1. marshite (CuI), Pc starting geometry: GFN1-xTB (tight binding) volume per atom 30 Å³ per atom [experimental value: volume 29.08 Å³/atom (diffraction)]